Simulation summary

CaAl2Si2-type BaCd2As2 (P-3m1), start: r²SCAN; G0W0 from r2SCAN; G0W0-corrected r2SCAN minimum direct band gap 1.01 eV; energy of the minimum direct gap above Eg in r²SCAN-based G₀W₀ 0.00 eV; vs measured: band gap 0.73 eV (powder, photoluminescence)